AM05 gives LiYNiSi (space group F4̄3m) (same cell size and shape as LiYPdSi) a lowest optical phonon at the zone centre (negative if imaginary) of 133.6 cm⁻¹.
DFT (r2SCAN) gives Ga2Al3N5 (space group R3m) a volume of 10.8 Å³ per atom.
hybrid DFT (HSE06) predicts that Na₃SrCa₂AsSb₂ (space group Amm2) has a formation energy of -0.92 eV per atom.
Measurements on TeO3 (R-3c) find a volume of 11.35 Å³/atom (diffraction). DFT (PBEsol) predicts that β-TeO₃ has a volume of 11.7 Å³ per atom.